DFT results

## Cs4RbAgO2Se (P4/mmm)
HSE06 results
volume per atom: 37.0 Å³/atom

## Ta2W3Ti2 (R-3m)
LDA results
volume per atom: 15.8 Å³/atom

## Pb₂FeTaO₆ (P4/mmm)
r2SCAN results
remark: not the ground state
volume per atom: 12.9 Å³/atom

## ZnO (P3m1), -2.4% uniaxial strain along [11-20]
PBEsol results
volume per atom: 11.8 Å³/atom
measured: unstrained ZnO (P63mc): volume = 11.90 Å³/atom (293 K, diffraction)

## ScNi2Pt2Au (Imm2), +1.6% biaxial strain in the (001) plane
PBEsol results
volume per atom: 14.9 Å³/atom

## K₂MoOCl₅ (I4mm), -1% uniaxial strain along [100]
r2SCAN results
volume per atom: 25.5 Å³/atom
measured: unstrained K2MoOCl5 (Pnma): volume = 25.21 Å³/atom (diffraction)

## ZnSnP₁₄ (Pnma)
WC results
volume per atom: 19.5 Å³/atom

## In2BP2As (Cm)
PET-MAD-S 1.6 (machine-learned potential) results
volume per atom: 20.9 Å³/atom

## SnS (P2₁/m)
LDA results
volume per atom: 22.3 Å³/atom
measured: SnS (Pnma): volume = 24.19 Å³/atom (diffraction)

## Ce₆IrO₁₂ (R-3)
SevenNet-l3i5 (machine-learned potential) results
volume per atom: 14.8 Å³/atom

## SnGeSSe (Pm)
rev-vdW-DF2 results
volume per atom: 24.1 Å³/atom

## HfNiGe₂ (Pmn2₁), +3% biaxial strain in the (100) plane
PBEsol results
volume per atom: 16.2 Å³/atom